S substituting for Se (site 4 of 4) in Cd3Zn5Se4Te4 (R3m) (1 in 12) was studied in HSE06 (remark: doubtful: it includes the strain energy of another functional's geometry), where its energy of substitution equals 0.03 eV.
A (11-20)-oriented surface of Ag5 Cu1 (No. 164) (thickness t = 8.5 Å) was studied in optPBE-vdW (remark: doubtful), where its workfunction equals 4.46 eV.
Within PBEsol, the (010) surface of WRu6Al5 (Cmmm) (6.3 Å film) is found to have a N(E) within ~0.2 eV of EF of 0.774 states/eV per atom.
Bi at the Nb position (Bi_Nb) (next to 5 Au and 9 Nb) in Au2 Nb3 (No. 139) (1 in every 15 substituted) was studied in HSE06, where its N(E) within ~0.4 eV of EF equals 0.492 states/eV per atom.
A (1 1 0)-oriented surface of Mo1 Ti1 V2 (No. 225) (thickness t = 4.3 Å) was studied in PBEsol, where its N(E) within ~0.2 eV of EF equals 1.628 states/eV per atom.
Within PET-OMat-S (machine-learned potential), Br5 Cs2 Ni1 (No. 107) (remark: without LO-TO splitting) is found to have an ω_max(Γ) of 266 1/cm.
The (11-20) surface of SrTiO3 (R-3) (10.7 Å film) was studied in PBEsol, where its IP equals 5.83 eV. Experiment gives SrTiO3 (cubic perovskite, Pm-3m) an ionisation energy of 7.5 eV ((001) face, photoelectron spectroscopy).
Within r2SCAN, neutral antisite Sc on the Pd sublattice (Sc_Pd) in Ag1 Ga1 Pd2 Sc4 (No. 166) (32-site supercell) is found to have a N(E) within ~0.4 eV of EF of 0.738 states/eV per atom.
Cd at the In position (Cd_In) in In2 Sc3 Te6 (No. 12) (1 in every 6 substituted) was studied in LDA, where its N(E) within ~0.4 eV of EF equals 0.267 states/eV per atom.
Within PBEsol, a (0 1 0)-oriented surface of In1 Pt5 (No. 65) (thickness t = 17.9 Å) is found to have a surface energy per unit area of 2.16 J/m².
Ga3 In4 Se1 Te6 (No. 2) was studied in HSE06, where its N(E) within ~0.4 eV of EF equals 0.393 states/eV per atom.
Within MACE-MPA-0 (machine-learned potential), Fe1 V2 W1 (No. 225) is found to have a lowest ω_opt(Γ) (< 0 if imaginary) of 199.5 1/cm.
Within r2SCAN, a neutral Ge vacancy (site 7 of 8) in Sn5Ge8C (Cm) (42-atom cell, from the pure elements) is found to have an E_form of 1.83 eV.
A (10-10) thin film of Al1 Ba1 Cu2 (≈7-Å-thick layer with the outermost Cu substituted by Co, indices in the ordered crystal's lattice basis) was studied in LDA (remark: doubtful), where its N(E) within ~0.2 eV of EF equals 0.825 states/eV per atom.
Mg at the In position (Mg_In) (site 1 of 2) in In3 Sc12 Sn1 (No. 123) (1 in every 6 substituted) was studied in r2SCAN+SOC, where its N(E) within ~0.4 eV of EF equals 1.443 states/eV per atom.
Within HSE06, a (10-10)-oriented surface of Al1 Mg1 Y4 Zn2 (No. 166) (thickness t = 4.4 Å) is found to have a calculated Eg of 0.00 eV.
Hf3 Ir12 Sc1 (No. 123) was studied in PBEsol, where its N(E) within ~0.4 eV of EF equals 0.826 states/eV per atom.
Br2 Ca1 H2 O2 Pb1 (No. 8) was studied in PBEsol, where its direction-averaged hole mass mh (harmonic mean) equals 1.564 m_e, its modulus of rigidity (Hill average) equals 12.89 GPa, its Young's modulus E in the Hill approximation equals 34.19 GPa, its Poisson's ratio (Hill) equals 0.326 and its longitudinal sound velocity vl (polycrystalline) equals 3.110 km s⁻¹.
Ag2 S3 Si1 (No. 9) was studied in evGW@r2SCAN, where its calculated largest spacing between adjacent energy levels near the Fermi level equals 2.530 eV and its calculated HOMO-LUMO energy gap ΔEHL equals 2.530 eV.
A neutral Ti vacancy in TiNb5C3 (R3) (36-atom cell) was studied in HSE12, where its N(E) within ~0.4 eV of EF equals 0.370 states/eV per atom.
A (0 0 1)-oriented surface of Fe2 Mn1 (No. 69) (thickness t = 6.0 Å) was studied in WC, where its N(E) within ~0.2 eV of EF equals 1.367 states/eV per atom, its spin polarization near the Fermi level equals 15.13 % and its maximum site-projected spin moment equals 2.094 μB.
Within HISS, the (100) surface of Y2InSn2 (P4/mbm) (11.6 Å film) (remark: doubtful: it includes the strain energy of another functional's geometry) is found to have a surface energy per unit area of 0.78 J/m².
ordered In0.25Ga0.75As (No. 221) was studied in rSCAN (remark: doubtful: it includes the strain energy of another functional's geometry), where its ΔEf equals -0.03 eV/atom.
Within HSE12s, a (0 0 1)-oriented surface of Au3 Bi2 In2 (No. 12) (thickness t = 17.2 Å) is found to have a workfunction of 4.02 eV.